Crystal & Space group & System & Theory & Remark & Result & measured \\
\hline
hexagonal Cd$_{3}$N & P$\bar{6}$m2 & - & DFT (r2SCAN) & - & electronic density of states near the Fermi level (within about 0.2 eV) 0.511 states/eV per atom; mean magnitude of the group velocity on the Fermi surface 4.904 10⁵ m/s & - \\
tetragonal Nb$_{3}$Ni$_{2}$ & I4/mmm & keeping the Nb$_{3}$Pd$_{2}$ lattice & hybrid DFT (HSE06) & - & electronic density of states near the Fermi level (within about 0.2 eV) 0.769 states/eV per atom & - \\
tetragonal BaZnGeSi$_{2}$ & I$\bar{4}$m2 & - & hybrid DFT (HSE06) & - & electronic density of states near the Fermi level (within about 0.2 eV) 0.274 states/eV per atom & - \\
Sn3Si2C3 & Fmm2 & - & DFT-PBEsol & doubtful: it relaxed to a cell whose proportions differ from the given one's by over 8% & electronic density of states near the Fermi level (within about 0.2 eV) 0.549 states/eV per atom & - \\
tetragonal Sc$_{4}$TiC$_{4}$ & I4/m & - & DFT-PBEsol & - & electronic density of states near the Fermi level (within about 0.2 eV) 0.648 states/eV per atom; Hill shear modulus 77.88 GPa; modulus of elasticity (Hill average) 195.7 GPa; C$_{11}$ 232.7 GPa; C$_{12}$ 79.67 GPa; C$_{13}$ 71.65 GPa & - \\
rhombohedral TiMo$_{2}$Si$_{2}$C$_{5}$ & R3m & under biaxial strain of +2% in the (0001) plane, other dimensions fixed & hybrid DFT (HSE06) & - & electronic density of states near the Fermi level (within about 0.2 eV) 0.330 states/eV per atom; energy difference ΔE with respect to the unstrained lattice 14.24 meV per atom; average in-plane normal stress (+ tensile, − compressive) 9.414 GPa & - \\
tetragonal CeScSi & I4/mmm & ε$_{biax}$ = -2% in the (001) plane & DFT-PBEsol & - & electronic density of states near the Fermi level (within about 0.2 eV) 2.958 states/eV per atom; spin polarization near E$_{F}$ 45.40 %; largest single-site spin moment (m$_{max}$) 0.595 μB; energy difference ΔE with respect to the unstrained lattice 6.676 meV per atom; average in-plane normal stress (+ tensile, − compressive) -2.580 GPa & unstrained CeScSi (P-1): ordered moment 1.51 μB (for Ce, 1.5 K, neutron powder diffraction) \\
rhombohedral La$_{2}$SbSe & R$\bar{3}$m & - & r²SCAN+D3(BJ)-ATM & - & electronic density of states near the Fermi level (within about 0.2 eV) 0.424 states/eV per atom; mean magnitude of the group velocity on the Fermi surface 5.822 10⁵ m/s & - \\